Calculated properties

Task: estimate the r2SCAN+SOC result for MoRh6Si (P4/mmm).
Answer: cell volume per atom 13.7 Å^3/atom

Q: What does DFT-r2SCAN give for Mg<sub>3</sub>STe<sub>4</sub>Zn<sub>2</sub> (Cm) (lattice parameters set to Cd<sub>3</sub>Zn<sub>2</sub>STe<sub>4</sub> values)?
A: The mean NN distance is 2.612 angstrom and the average distance from the Mg site to its 4 nearest neighbors is 2.742 angstrom.

Task: estimate the GFN1-xTB (tight binding) result for ordered AlP<sub>0.75</sub>Sb<sub>0.25</sub> (Amm2) (-1.2% [100] uniaxial strain).
Answer: total energy per atom referenced to zero strain 0.974 meV per atom and uniaxial stress (tension positive) -1.188 GPa

Q: What does MACE-MPA-0 (machine-learned potential) give for ClLa<sub>2</sub>O (R-3m)?
A: The single-crystal elastic constant C44 is 44.65 GPa, the isotropic Poisson ratio (VRH) is 0.278, the longitudinal wave velocity of the polycrystalline aggregate is 4.375 km s⁻¹, the transverse sound velocity v<sub>t</sub> of the polycrystalline aggregate is 2.426 km s⁻¹ and the θ<sub>D</sub> from the mean sound velocity is 291.4 K.

Task: estimate the vdW-DF2 result for AsInTeZn (R3m).
Answer: cell volume per atom 32.5 Å^3/atom

Q: What does DFT-PBEsol give for Ba6Bi2SbBr3 (C2/m)?
A: The formation energy per atom is -1.54 eV per atom.

In experiments on unstrained TaSe2 (P63/mmc), the volume is 21.67 Å³/atom (diffraction).
Q: What does rVV10 give for 4Ha-tantalum diselenide (-2% biaxial strain parallel to (0001))?
A: The cell volume per atom is 22.1 Å^3/atom.

Q: What does PBE0-1/3 give for ordered In<sub>0.25</sub>Al<sub>0.75</sub>P (P-4m2) (at a pressure of 2 GPa)?
A: The computed band gap E<sub>g</sub> is 3.30 eV.